Simulation summary

GGA-PBEsol gives B2 RuGa in #221 a bulk modulus of 228 GPa.
r2SCAN meta-GGA predicts that NaBiSe2 in #166 has a bulk modulus of 38 GPa.
MACE-MPA-0 (machine-learned potential) predicts that MgZn2S3 in #156 has a bulk modulus of 65 GPa.
rigid-ion Morse (force field) gives MgTiO3 in Pm-3m a bulk modulus of 172 GPa. When MgTiO3 (R-3) is measured, the bulk modulus is 161 GPa (single crystal, high-pressure single-crystal X-ray diffraction).